When rutile-type RuO2 (at 6 GPa) is calculated with DFT-PBE, the volume is 10 A^3/atom. In experiments on RuO2 (P42/mnm) at ambient pressure, the volume is 10.45 Å³/atom (diffraction).

We ran DFT (LDA) on WCo2Ag (P4/mmm, no. 123) and found that its volume is 12 A^3/atom.